Task: estimate the LAK result for rutile tungsten dioxide (biaxially strained by +3% in the (001) plane).
Answer: mean density of states in a window of roughly ±0.2 eV centred on EF 0.195 states/eV per atom

Task: estimate the DFT-r2SCAN result for KBaI3 (space group No. 62).
Answer: D_calc 3.714 g/cm³, average nearest-neighbor distance 3.452 Å, lattice constant a 9.321 Å, b lattice parameter 12.62 Å, c lattice constant 8.470 Å and minimum nearest-neighbour distance for Ba 3.411 Å

Task: estimate the PBE0 result for BST50 (space group No. 44).
Answer: calculated band gap 4.18 eV
When Ba0.5Sr0.5TiO3 (alloy, Pm-3m) is measured, the optical gap is 3.05 eV (film, spin-coated at 5500 rpm on Si, annealed at 850 C, Tauc plot from reflectance).

Q: What does LDA (VWN) give for Hf2TiC3 (space group No. 164) (biaxially strained by -0.75% in the (0001) plane)?
A: The mean density of states in a window of roughly ±0.2 eV centred on EF is 0.151 states/eV per atom.

Task: estimate the DFT-r2SCAN result for B2 CoTi (space group No. 221).
Answer: bulk modulus 160 GPa
In experiments on it, the bulk modulus is 154 GPa.

Task: estimate the vdW-DF-cx result for an atomically thin sheet of WMoS2Te2 (+1% in-plane biaxial strain).
Answer: CBM depth below vacuum 4.07 eV

Task: estimate the DFT-PBE result for rock salt titanium monocarbide (biaxially strained by +3% in the (111) plane).
Answer: cell volume per atom 10.6 Å3/atom
In experiments on unstrained TiC (Fm-3m), the volume is 10.13 Å³/atom (diffraction).

Task: estimate the SevenNet-l3i5 (machine-learned potential) result for Cu2NCl (space group P-4m2) (remark: doubtful: it relaxed to a cell whose proportions differ from the given one's by over 8%).
Answer: lowest Γ-point phonon frequency excluding acoustic modes (imaginary reported as negative) 55.01 cm⁻¹

Task: estimate the DFT-PBEsol result for Ce2SnS5 (space group No. 55).
Answer: total magnetic moment per atom 0.17 Bohr magnetons per atom

Q: What does DFT-PBEsol give for LaAl2Ge2 (space group No. 164) (biaxially strained by +0.75% in the (0001) plane) (remark: without LO-TO splitting)?
A: The highest Γ-point phonon frequency is 287 cm⁻¹.

Q: What does PBE+D3(BJ) give for CuC5N3H4S (space group No. 4) (external pressure of 4 GPa) (remark: doubtful)?
A: The effective mass of electrons is 2.80 m0.

Q: What does PET-OMAD-S (machine-learned potential) give for TiPd2Ir (space group Fm-3m) (remark: without LO-TO splitting)?
A: The highest Γ-point phonon frequency is 146 cm⁻¹.

Q: What does DFT-PBEsol give for HfNF (space group No. 216)?
A: The G_VRH is 91.21 GPa, the Young's modulus (Voigt–Reuss–Hill average) is 241.2 GPa, the second-order elastic constant C11 is 471.2 GPa, the second-order elastic constant C12 is 103.5 GPa and the second-order elastic constant C44 is 54.69 GPa.

Q: What does DFT (LDA) give for GeBi2Sb2Te7 (space group No. 156) (biaxially strained by +3% in the (0001) plane) (remark: doubtful: the gap is so narrow that the bands may be crossed or inverted)?
A: The calculated band gap is 0.05 eV.

Q: What does HSE06@PBE give for an atomically thin sheet of molybdenum disulphide (remark: doubtful: the step to a band edge, which was taken from another method's bands, may not hold here)?
A: The ionization potential is 6.12 eV.

Task: estimate the DFT-PBEsol result for WMoN2 (space group No. 26).
Answer: mean density of states in a window of roughly ±0.2 eV centred on EF 0.412 states/eV per atom

Q: What does DFT-PBEsol give for Ag3Cu3Sn2 (space group No. 25) (biaxially strained by +1% in the (001) plane)?
A: The longest Ag–X distance (X = first-shell neighbor) is 3.041 Å and the εzz (z normal to the (001) plane) is -1.415 %.

Task: estimate the DFT-PBE result for SrMgS2 (space group R-3m) (+2% uniaxial strain along [11-20], other dimensions held) (remark: without LO-TO splitting).
Answer: highest Γ-point phonon frequency 265 cm⁻¹

Task: estimate the DFT-r2SCAN result for w-aluminum nitride (using the WN cell parameters) (remark: without LO-TO splitting).
Answer: highest Γ-point phonon frequency 916 cm⁻¹
As measured, AlN (F-43m) has a highest zone-centre phonon of 646 cm⁻¹ (film, infrared spectroscopic ellipsometry).

Q: What does DFT-r2SCAN give for ScAl3N4 (space group No. 156)?
A: The calculated band gap is 3.44 eV.

Task: estimate the DFT-PBE result for a sheet of Ta2SiSe2 (on the lattice of Ta2SiS2).
Answer: mean density of states in a window of roughly ±0.2 eV centred on EF 0.327 states/eV per atom

Task: estimate the r2SCAN+D4 result for chalcopyrite copper gallium selenide.
Answer: lowest Γ-point phonon frequency excluding acoustic modes (imaginary reported as negative) 64.60 cm⁻¹

Task: estimate the LDA (VWN) result for La2Ag3Cu3Al4 (space group No. 38) (+1.6% [010] uniaxial strain).
Answer: mean density of states in a window of roughly ±0.4 eV centred on EF 0.460 states/eV per atom

Task: estimate the DFT-PBE result for SiGe (space group P63/mmc).
Answer: mean density of states in a window of roughly ±0.2 eV centred on EF 0.367 states/eV per atom, Fermi velocity averaged over the Fermi surface 11.36 10⁵ m/s, G_VRH 26.96 GPa, Young's modulus (Voigt–Reuss–Hill average) 71.76 GPa, energy per atom referenced to the P-3m1 structure 337.2 meV atom⁻¹ and νH 0.331